Simulation summary

## BiHf₂KO₆ [Fm3̄m]
HSE06@PBE results
calculated energy band gap: 2.29 eV

## As₄Li₇V [C2/c], +3.6% shear, axes [100] and [010]
PBEsol results
CBM effective mass: 1.59 m0

## LaLuSe₃ [P2₁/m]
r2SCAN results
remark: doubtful: it includes the strain energy of another functional's geometry
E_f: -2.18 eV atom⁻¹

## Co3NiIn2 [Amm2]
PBEsol results
net magnetic moment μ: 0.65 μ_B/atom

## CsHgSbSe₃ [Cmc2₁], (100) in-plane biaxial strain of -1%
LDA results
a-axis length: 4.246 Å
lattice constant b: 15.09 Å
unit-cell parameter c: 10.99 Å
theoretical density: 6.528 g/cc
mean nearest-neighbor separation: 2.777 Å
minimum first-shell coordination distance d_min of Cs: 3.491 Å

## CsCdCl3 [R3m], on the lattice of CsGeCl3
PBE results
direction-averaged optical dielectric constant: 3.451
mean long-wavelength refractive index: 1.858
optical anisotropy Δn (ne − no): 0.000
expt.: unstrained CsCdCl3 (P63/mmc): refractive index 1.737 (at 589 nm, in the basal plane, grain immersion in white light)

## CdPbSeTe [R3m]
r2SCAN results
lowest Γ-point phonon frequency excluding acoustic modes (imaginary reported as negative): 45.11 cm^-1

## LaOSbZn [P4/nmm]
PBE results
volume: 21.8 A^3/atom

## MoO₆Re [P4/nmm]
PET-MAD-S 1.6 (machine-learned potential) results
volume: 13.4 A^3/atom

## Ge₂Sb₂Te₅ (GST-225) [Cm]
SevenNet-0 (machine-learned potential) results
volume: 32.6 A^3/atom

## zinc-blende cuprous iodide
PBEsol results
remark: doubtful
static relative permittivity: 7.7
expt.: static permittivity 6.5 (experimental value quoted from Hanson et al.)

## TiSiC2 [P63mc]
GLLB-SC results
calculated energy band gap: 1.98 eV

## Ba₂NbO₆Ti [P4/mmm], under 2.5 GPa
PBEsol results
remark: without LO-TO splitting
highest-frequency Γ mode without LO–TO splitting: 616 cm^-1

## C₅Si₆ [C2/m]
MACE-MPA-0 (machine-learned potential) results
GH: 99.91 GPa
Young's modulus (Voigt–Reuss–Hill average): 242.4 GPa

## rock-salt gallium(III) nitride
PET-OMAD-S (machine-learned potential) results
volume: 9.4 A^3/atom
expt.: GaN (P63mc): volume 11.52 Å³/atom (diffraction)

## As₂Ga₃Sb [Imm2], (100) in-plane biaxial strain of -1%
PBEsol results
a-axis length: 4.156 Å
lattice constant b: 12.24 Å
unit-cell parameter c: 5.761 Å
theoretical density: 5.447 g/cc
mean nearest-neighbor separation: 2.475 Å
minimum first-shell coordination distance d_min of Sb: 2.598 Å

## α-tungstic oxide [P4/nmm]
PET-OMAD-S (machine-learned potential) results
bulk modulus B0: 173 GPa
expt.: WO3 (P21/c): bulk modulus 27 GPa

## Al₆AsP₅ [C222]
PBE0@PBE results
calculated smallest direct gap: 2.843 eV

## AlGaIn₂O₆ [P6̄m2], (0001)-plane biaxial strain: -2.25%, cell clamped out of plane
PBE+D3 results
CBM effective mass: 0.26 m0

## C40 tantalum disilicide [P6₄22], (112̄0) in-plane biaxial strain of -1.5%
PBE results
density of states within about 0.2 eV of the Fermi energy: 0.315 states/eV per atom

## CoNi₂Pd [Pmm2]
TPSS results
net magnetic moment μ: 0.87 μ_B/atom

## Al₂GaIn₂P₅ [Cm], (010)-plane biaxial strain: -3%, cell clamped out of plane
PBE results
calculated smallest direct gap: 1.819 eV

## AgSSbSe [R3m]
MACE-MPA-0 (machine-learned potential) results
remark: without LO-TO splitting
highest-frequency Γ mode without LO–TO splitting: 340 cm^-1

## AsCoRh [P6̄2m], under 4 GPa
PBEsol results
volume: 13.1 A^3/atom
expt.: AsCoRh (Pnma) at ambient pressure: volume 12.99 Å³/atom (diffraction)

## GeSi₅ [I4̄m2], (001) in-plane biaxial strain of -0.75%
GFN1-xTB (tight binding) results
lowest Γ-point phonon frequency excluding acoustic modes (imaginary reported as negative): 94.78 cm^-1

## AgInPCl [P-6m2], at 4 GPa
rVV10 results
volume: 24.7 A^3/atom

## La₅O₉Y [R3], (0001) in-plane biaxial strain of +3.6%
PBE results
calculated smallest direct gap: 3.783 eV

## GaIn₂N₃ [Cm]
PBE results
E_f: -0.02 eV atom⁻¹

## CaZn3O4 [I-42m], +1% uniaxial strain along [100], other dimensions held
r2SCAN results
CBM effective mass: 0.28 m0

## InNTiZr [P6̄m2], (0001) in-plane biaxial strain of -2.25%
PBE results
a-axis length: 3.122 Å
unit-cell parameter c: 14.83 Å
theoretical density: 7.112 g/cc
mean nearest-neighbor separation: 2.377 Å
minimum first-shell coordination distance d_min of N: 2.089 Å
maximum distance from N to its first-shell neighbors: 2.265 Å

## MoO₆W [P2₁]
r2SCAN results
remark: doubtful
CBM effective mass: 0.53 m0

## InSc5N6 [Cm]
rSCAN results
reciprocal of the direction-averaged inverse hole effective mass: 0.456 m0